Computed values

SevenNet-l3i5 (machine-learned potential) gives AgCuHgI₄ (P222) a bulk modulus B0 of 13 GPa.
DFT (PBEsol) predicts that BaNa₂S₂ (P3̄m1) has a bulk modulus B0 of 37 GPa.
GFN1-xTB (tight binding) gives AlB₃N₃P (Cm) a bulk modulus B0 of 152 GPa.
PET-MAD-S 1.6 (machine-learned potential) predicts that ordered LiGa₀.₅Al₀.₅Te₂ (I4̄) has a bulk modulus B0 of 29 GPa.
PBE+D3(BJ) predicts that P₂Se₃ (P2₁/c) has a bulk modulus B0 of 21 GPa.
DFT-LDA gives SrNbO₂S (P4/mmm) a bulk modulus B0 of 149 GPa.
DFT (PBE) predicts that Au has a bulk modulus B0 of 146 GPa. Measurements on Au (Fm-3m) find a bulk modulus of 173.2 GPa (fcc, 293 K).
PET-OMat-S (machine-learned potential) predicts that RuCuNi (P3m1) has a bulk modulus B0 of 198 GPa.
DFT (PBE) predicts that MgSiO3 (C2/m) has a bulk modulus B0 of 116 GPa. Measurements on MgSiO3 (GdFeO3-type perovskite, Pnma) find a bulk modulus of 254 GPa (isothermal, from high-pressure compression).
DFT (r2SCAN) predicts that BaNbS₃ (P6₃/mmc) has a bulk modulus B0 of 53 GPa.
GFN1-xTB (tight binding) gives SnSi₅ (P2/m) a bulk modulus B0 of 79 GPa.
SevenNet-l3i5 (machine-learned potential) gives HfNbO₄ (I4̄m2) a bulk modulus B0 of 175 GPa.
DFT (PBEsol) predicts that Ba₂TiO₄ (I4/mmm) (same cell size and shape as Ba₂HfO₄) has a bulk modulus B0 of 63 GPa.
DFT (PBEsol) predicts that WN (P6₃mc) has a bulk modulus B0 of 321 GPa. When WN (P-6m2) is measured, the bulk modulus is 342 GPa (powder, hydrostatic volume compression).
EAM (force field) gives Co3Pt2 (C2/m) a bulk modulus B0 of 220 GPa.
DFT (PBEsol) predicts that Hf₃Sn₃N₈ (R3) has a bulk modulus B0 of 112 GPa.
DFT (PBEsol) gives ordered Si₀.₅Ge₀.₅ (I4̄m2) a bulk modulus B0 of 81 GPa.
PET-OMAD-S+D3(BJ) (machine-learned potential) predicts that ordered SnS₁.₇₅Se₀.₂₅ (Pm) has a bulk modulus B0 of 44 GPa.
SevenNet-0 (machine-learned potential) predicts that Ti₅SnAs₆ (C2/m) has a bulk modulus B0 of 101 GPa.
DFT (PBEsol) gives MnZn₃ (Pm3̄m) (remark: not the ground state) a bulk modulus B0 of 103 GPa.
DFT (PBE) predicts that WRh (P4/mmm) has a bulk modulus B0 of 295 GPa.
PET-OMat-S (machine-learned potential) predicts that ordered Cu₃CrO₄Br₀.₅Cl₀.₅ (P4mm) has a bulk modulus B0 of 122 GPa.
PET-MAD-S 1.6 (machine-learned potential) gives BaMgF₂Br₂ (Cm) a bulk modulus B0 of 38 GPa.
PET-OMat-S+D3(BJ) (machine-learned potential) gives NiClI (R3m) a bulk modulus B0 of 46 GPa.